Computed values

Calculations on trigonal Pb3S2Se (P-3m1) with HSE03 yield a calculated lowest direct band-gap energy E_dir of 0.596 eV.

Calculations on the (11-20) surface of Si2CGe (R3m) (3.4 Å film) with SevenNet-l3i5 (machine-learned potential) yield an E_surf of 0.83 J m⁻².

Calculations on monoclinic In3TeSeS (Cm) with PET-MAD-S 1.6+D3(BJ) (machine-learned potential) yield a formation enthalpy of -0.61 eV/atom.

Calculations on magnesium oxide with DFT (PBEsol) yield a Voigt–Reuss–Hill shear modulus of 124.9 GPa, a Young's modulus (Voigt–Reuss–Hill average) of 293.5 GPa, an elastic tensor component C11 of 285.3 GPa, an elastic tensor component C12 of 83.23 GPa, an elastic tensor component C44 of 143.9 GPa and a Voigt-Reuss-Hill Poisson ratio ν_VRH of 0.175. As measured, it has a shear modulus of 132 GPa (298 K), a Young's modulus of 305 GPa (polycrystal, fully dense), a C11 of 296.8 GPa (periclase, single crystal, 298 K), a C12 of 95.36 GPa, a C44 of 155.7 GPa (rocksalt, quoted experiment) and a Poisson's ratio of 0.182 (periclase, 298 K, isotropic average from single crystal, ultrasonic interferometry).

Calculations on the (010) surface of ZrTiO4 (Pc) (14.9 Å film) with DFT (PBEsol) yield an ionization energy of 7.17 eV.

With MACE-MPA-0+D3(BJ) (machine-learned potential), we obtain for a neutral Ti vacancy in Cu2CdTiS4 (I-42m) (32-atom cell, from the pure elements) an E_form of 5.63 eV.

Calculations on the (10-10) face of wurtzite aluminum phosphide (16.8-Å-thick slab) with PET-MAD-S 1.6 (machine-learned potential) yield an E_surf of 0.90 J m⁻².

Calculations on a chlorine-on-selenium substitution (next to 1 Hf and 2 Ta) in a sheet of HfTaSe4 (biaxial strain ε_∥ = -3%, Cl doping level 4.17%) with RPBE yield a density of states within about 0.4 eV of the Fermi energy of 0.286 states/eV per atom.

Calculations on ScAlO3 (R3c) with DFT (PBEsol) yield a B_0 of 190 GPa. As measured, ScAlO3 (orthorhombic perovskite, Pnma) has a bulk modulus of 218 GPa (298 K).

With DFT-LDA, we obtain for β-ditantalum nitride a density of states within about 0.4 eV of the Fermi energy of 0.359 states/eV per atom.

Calculations on a (11-20) film of MgZnSe2 (with a thickness of about 8 Å) with HSE06@PBE yield an ionization energy of 6.70 eV.

Calculations on the (11-20) face of trigonal SnSeTe (P3m1) (10.3-Å-thick slab) with DFT (PBE) (remark: doubtful: it includes the strain energy of another functional's geometry) yield an E_surf of 0.21 J m⁻².

With PBE+D3, we obtain for the (100) face of cotunnite-type calcium hydride (Pnma) (11.8-Å-thick slab) an electron affinity (EA) of 2.41 eV.

With DFT (PBE), we obtain for a bismuth-on-germanium substitution in trigonal GeSi4C (P3m1) (-2% biaxial strain in the (0001) plane (indexed on the ordered cell), 1 in 4) a density of states within about 0.4 eV of the Fermi energy of 0.215 states/eV per atom.

With DFT (PBEsol), we obtain for a sheet of VSe2 (P-3m1) (2 layers) (remark: doubtful) a net spin moment of 0.00 Bohr magnetons per atom.

With PBE0, we obtain for a sheet of hexagonal MoSeTe (P63mc) (2-layer stack) (remark: doubtful) an ionization energy of 4.74 eV.

Calculations on a sheet of HfSSe (P3m1) (2 layers) with DFT-LDA (remark: doubtful) yield an electron affinity (EA) of 5.19 eV.

With PBE+U, we obtain for the (100) face of ramsdellite manganese dioxide (Pnma) (4.5-Å-thick slab) (remark: not the ground state; doubtful: it includes the strain energy of another functional's geometry) an E_surf of 1.09 J m⁻².

Calculations on the (10-10) face of hexagonal InGaO3 (P63/mmc) (8.6-Å-thick slab) with DFT-LDA yield an E_surf of 1.20 J m⁻².

Calculations on hexagonal RuIr (P-6m2) with DFT (PBEsol) yield an atomic volume of 13.7 Å3/atom.

Calculations on a neutral Se interstitial in Sn2S3Se (Ima2) (24-atom cell, from the pure elements) with SCAN (remark: doubtful: it includes the strain energy of another functional's geometry) yield an E_form of 1.33 eV.

Calculations on monoclinic TaNb3AsP3 (Cm) with PET-OMat-S (machine-learned potential) yield an atomic volume of 16.5 Å3/atom.

With DFT (PBEsol), we obtain for a (110) film of CoPt (t ≈ 11 Å, outermost Pt atoms replaced with Pd) an electron work function of 4.85 eV.

Calculations on a (100) film of W3Ge2Si4 (about 12 Å thick ({112} on the underlying tetragonal axes)) with revPBE yield an electron work function of 4.56 eV.

With DFT (r2SCAN), we obtain for monoclinic ScInSi2O7 (C2) a hole conductivity effective mass (directional harmonic mean) of 2.430 m_0.

Calculations on monoclinic Ge3Si3N8 (Pm) with DFT-LDA yield a formation enthalpy of -1.01 eV/atom.

Calculations on a neutral hafnium vacancy in tetragonal Hf2Ge (I4/mcm) (periodic cell with 24 atoms) with DFT (PBE) yield a mean radial displacement of the defect's first coordination shell (positive outward) of -0.005 angstrom and a maximum atomic displacement in the host lattice of 0.170 angstrom.

With PW91, we obtain for orthorhombic AgCu2Sn (Pmmn) a density of states within about 0.2 eV of the Fermi energy of 0.252 states/eV per atom.

Calculations on a neutral Cu interstitial in GaAlN2 (P3m1) (under +2% of biaxial strain in the (0001) plane, 32-atom cell) with DFT (PBE) yield a maximum atomic displacement in the host lattice of 0.126 angstrom.

Calculations on the (110) face of tetragonal Cs2NiO2 (I4/mmm) (12.3-Å-thick slab) with DFT (PBEsol) yield an electron affinity (EA) of 2.70 eV.

With DFT (r2SCAN), we obtain for the (100) face of monoclinic AgPt3Au2 (C2) (4.6-Å-thick slab) a mean nearest-neighbour (NN) spacing of 2.739 angstrom, a slab thickness d between the centres of the outermost atoms of 2.850 angstrom and a smallest interatomic separation of 2.644 angstrom.

Calculations on the (110) face of monoclinic Ni3Ga2Sb2 (C2/m) (3.6-Å-thick slab) with DFT (PBE) yield an E_surf of 0.74 J m⁻².